DFT results

LiNbO3 in R3m by HSE06 → cell volume per atom 12 Å3/atom; vs lab value: LiNbO3 (R3c): volume 10.62 Å³/atom (293 K, diffraction)
CsAlAsH in P3m1 by LDA → cell volume per atom 23 Å3/atom
CrCl3 (chromium(III) chloride) in Pm-3m by r²SCAN → cell volume per atom 20 Å3/atom; vs lab value: CrCl3 (P3212): volume 22.60 Å³/atom (diffraction)
Ca3ZnO in Pm-3m, -1% biaxial strain parallel to (110) by LDA → cell volume per atom 20 Å3/atom
hexagonal tantalum diboride, +3% biaxial strain parallel to (10-10) by r²SCAN → cell volume per atom 10 Å3/atom; vs lab value: unstrained TaB2 (P6/mmm): volume 8.98 Å³/atom (diffraction)
stishovite (silica) by SevenNet-0 (machine-learned potential) → cell volume per atom 8 Å3/atom; vs lab value: volume 7.75 Å³/atom (diffraction)
AgCO3 in R-3c, +2% biaxial strain parallel to (0001) by CHGNet 0.3.0 (machine-learned potential) → cell volume per atom 12 Å3/atom
Ca3Ag2Ga in P4/mmm by PET-MAD-S 1.6 (machine-learned potential) → cell volume per atom 25 Å3/atom
BaCu2O2 in I4_1/amd, -3% biaxial strain parallel to (110) by PET-OMAD-S (machine-learned potential) → cell volume per atom 16 Å3/atom; vs lab value: unstrained BaCu2O2 (I41/amd): volume 16.48 Å³/atom (diffraction)
NaGeBiTe3 in P3m1 by HSE06 → cell volume per atom 31 Å3/atom
TiFeB2 in P21/c by r²SCAN → cell volume per atom 9 Å3/atom
UFe2Si2 in I4/mmm, +2.25% biaxial strain parallel to (001) by TM (remark: doubtful) → cell volume per atom 14 Å3/atom